First-principles data

When CoRh(001) surface (C2/m, monoclinic) (11.8 Å thick layer) is calculated with r²SCAN, the calculated band gap is 0.0 eV.

We ran PBE on Nb2C(11-20) surface (P-3m1, trigonal) (7.8 Å thick layer) and found that its surface energy is 3.0 J/m2.

We ran PBEsol on GeHfSiO6 (P2) (remark: doubtful: it includes the strain energy of another functional's geometry) and found that its formation energy is -2.6 eV/atom.

We ran HSE06 on the (11-20) surface of Hg2SeTe (P3m1) (4.6 Å film) and found that its electron affinity is 3.7 eV.

We ran PBE on Cu2LiP2(100) surface (I4/mmm, tetragonal) (7.8 Å thick layer) and found that its surface energy is 0.7 J/m2.

When SnTiS4(110) surface (Imma, orthorhombic) (7.6 Å thick layer) is calculated with PBE, the calculated smallest direct gap is 0.624 eV.

When AlCo3 (Pm-3m) is calculated with PBE, the magnetic moment is 0.8 μB/atom.

When AlIn2Sc2N5(010) surface (Imm2, orthorhombic) (6.8 Å thick layer) is calculated with optB88-vdW (remark: doubtful: it includes the strain energy of another functional's geometry), the surface energy is 1.1 J/m2.

We ran WC on Sn2CGe (R3m, rhombohedral) and found that its density of states within about 0.2 eV of the Fermi level is 0.184 states/eV per atom.

We ran LDA on neutral V_Al in AlIr3 (Pm-3m, cubic) (Ir-rich case, periodic cell with 32 atoms) (remark: doubtful: it includes the strain energy of another functional's geometry) and found that its formation energy is 2.7 eV.

When Nb3Ga2AlN8 (Pm, monoclinic) is calculated with PBE0 (remark: doubtful: it includes the strain energy of another functional's geometry), the energy of mixing from Ga3Nb3N8 and Al3Nb3N8 in the Pm structure is -0.507 meV/atom.

We ran MACE-MPA-0 (machine-learned potential) on Co substituting for Ni in LaNiSi (I41md) (under -1.5% of biaxial strain in the (001) plane (on the ordered crystal's own axes), 1 in 10) and found that its substitution energy is 0.5 eV.

We ran PBEsol on R8 Si (R-3) and found that its volume is 18 Å³/atom. Measurements on Si (Fd-3m) find a volume of 20.02 Å³/atom (298 K, diffraction).

We ran PBE0@PBE on Cd2CaAs2(11-20) surface (P-3m1, trigonal) (4.5 Å thick layer) and found that its ionization potential is 5.4 eV.

When SnZnO3(001) surface (C2/m, monoclinic) (6.0 Å thick layer) is calculated with HSE06@PBE, the electron affinity is 5.6 eV.

We ran PW91 on the (100) surface of CoFe (C2/m) (4.2 Å film) and found that its magnetic moment is 2.4 μB/atom.